First-principles data

| Crystal | Symmetry | Case | Functional | Remark | Result | measured |
|---|---|---|---|---|---|---|
| CdZnSi$_{2}$O$_{6}$ | R3 | - | MACE-MPA-0 (machine-learned potential) | - | elastic constant C44 26.69 GPa; Poisson's ratio (Hill average) 0.278; longitudinal speed of sound in a polycrystal 5.904 km/s; transverse speed of sound in a polycrystal 3.275 km/s; elastic Debye temperature 492.6 K | - |
| HfGeSi2O8 | P2221 | - | revPBE | doubtful: it includes the strain energy of another functional's geometry | energy of formation -2.3 eV/atom | - |
| Cs2HgCl4 | P21 | - | GGA-PBEsol | - | lattice constant a 7.430 Å; lattice constant b 7.362 Å; lattice constant c 9.718 Å; density 4.035 g/cm³; mean distance to the nearest neighbour 2.758 Å; β of the conventional cell 109.7 ° | - |
| Be$_{3}$CdO$_{4}$ | Pm | under biaxial strain of +3% in the (001) plane, other dimensions fixed | GGA-PBEsol | - | energy relative to the unstrained cell 17.61 meV/atom; mean in-plane stress, positive in tension 9.695 GPa | - |
| AgP$_{2}$ | P2$_{1}$/c | shear strain of +3% between the [001] and [010] directions | GGA-PBE | - | mean distance to the nearest neighbour 2.311 Å; shortest distance from Ag to its first shell of neighbours 2.495 Å; longest distance from Ag to its first shell of neighbours 2.853 Å | - |
| Ga$_{4}$PBi$_{2}$Sb | I$\bar{4}$2m | - | PET-MAD-S 1.6 (machine-learned potential) | - | volume 28 Å³/atom | - |
| Re2O4Cl5 | P1 | +1.5% biaxial strain in the (001) plane | r2SCAN+rVV10 | - | volume 22 Å³/atom | unstrained Re2O4Cl5 (P1): volume 22.82 Å³/atom (diffraction) |
| W$_{2}$Ta$_{2}$GeSi$_{7}$ | Pm | - | GGA-PBEsol | - | density 9.801 g/cm³; mean distance to the nearest neighbour 2.629 Å; lattice constant a 4.617 Å; lattice constant b 4.596 Å; lattice constant c 7.974 Å; β of the conventional cell 90.42 ° | - |
| Ba$_{2}$Al$_{4}$AsP$_{3}$ | P2$_{1}$ | ε = -1.5% along [100], all other strain components zero | HSE06 | doubtful: it includes the strain energy of another functional's geometry | energy relative to the unstrained cell -1.240 meV/atom | - |
| Ag2CoAl | P3m1 | at 2.5 GPa | r²SCAN | - | net moment 0.3 μB/atom | - |
| CuCo$_{2}$Ni | Pmm2 | - | GGA-PBE | - | net moment 1.0 μB/atom | - |
| YbMn$_{2}$SbBi | P3m1 | ε = +1.6% along [0001], all other strain components zero | MACE-MPA-0 (machine-learned potential) | - | energy relative to the unstrained cell 1.203 meV/atom; uniaxial stress, positive in tension 0.911 GPa | - |
| Sb$_{4}$S$_{3}$Te$_{3}$ | - | isolated sheet | HSEsol | - | calculated smallest direct gap 1.382 eV | - |
| K$_{2}$WO$_{4}$ | C2/m | under biaxial strain of -0.8% in the (001) plane | PBE0@PBE | - | calculated smallest direct gap 7.230 eV | - |
| Ca2Bi2O5 | P21/c | - | GGA-PBE | - | mean distance from the Ca site to its 5 nearest neighbours 2.451 Å | - |
| La$_{8}$N$_{4}$S$_{3}$Se$_{3}$ | Pm | - | PBE+D4 | - | calculated smallest direct gap 1.439 eV | - |
| CsLaAl$_{2}$Ge$_{2}$ | Pmm2 | - | GGA-PBE | - | energy of formation -0.2 eV/atom | - |
| TiZrO$_{4}$ | R$\bar{3}$m | - | MACE-MPA-0+D3(BJ) (machine-learned potential) | - | volume 10 Å³/atom | - |
| Ta$_{3}$NbS$_{8}$ | Pmm2 | under biaxial strain of +1% in the (010) plane | PBE+D3(BJ) | - | energy relative to the unstrained cell 2.575 meV/atom; mean in-plane stress, positive in tension 2.504 GPa | - |
| PdAl$_{4}$ | Ccce | - | GGA-PBEsol | - | calculated band gap 0.0 eV | - |
| Ba$_{2}$SrZrTi$_{2}$O$_{9}$ | Cmmm | - | rSCAN | doubtful | hole mass (harmonic mean over directions) 1.286 m_e | - |
| Ga$_{3}$AlPSb$_{3}$ | Cm | - | PET-MAD-S 1.6 (machine-learned potential) | - | volume 27 Å³/atom | - |
| Cs$_{4}$RhCuC$_{4}$ | P$\bar{3}$m1 | under biaxial strain of +4.5% in the (11$\bar{2}$0) plane | HSE03 | - | calculated band gap 1.3 eV | - |
| Ba$_{2}$PrSbO$_{6}$ | Fm$\bar{3}$m | under biaxial strain of +2.4% in the (110) plane | GGA-PBEsol | doubtful: the average over energy may be far from the value at the Fermi level itself, and can even change the other way | density of states within about 0.2 eV of the Fermi level 0.578 states/eV per atom | - |
| dolomite-type BaB$_{2}$SnO$_{6}$ | - | - | r²SCAN | - | energy of formation -2.6 eV/atom | - |
| SnCP$_{2}$H$_{5}$I$_{3}$ | Amm2 | - | LAK | - | mean electron mass 0.33 m_e | - |
| Ni22InB6 | F-43m | - | GGA-PBE | - | net moment 0.0 μB/atom | - |
| TaNbV2N4 | Pmm2 | +1% biaxial strain in the (001) plane | PW91 | - | calculated band gap 0.0 eV | - |
| Ni$_{3}$SiO$_{5}$ | P4/nmm | - | r²SCAN | - | net moment 0.0 μB/atom | - |
| HfZr$_{2}$Nb$_{2}$C$_{2}$N$_{3}$ | Imm2 | +0.8% strain applied along the [100] axis | GGA-PBEsol | - | density of states within about 0.2 eV of the Fermi level 0.317 states/eV per atom; energy relative to the unstrained cell 0.911 meV/atom; uniaxial stress, positive in tension 3.383 GPa | - |
| RuMnO$_{4}$ | Pmmm | under biaxial strain of -2% in the (001) plane | GGA-PBEsol | - | net moment 0.0 μB/atom | - |
| KLaRu2O6 | P4/mmm | +1.2% shear strain between [110] and [001] | MACE-MPA-0 (machine-learned potential) | - | energy relative to the unstrained cell 0.353 meV/atom; shear stress 0.739 GPa | - |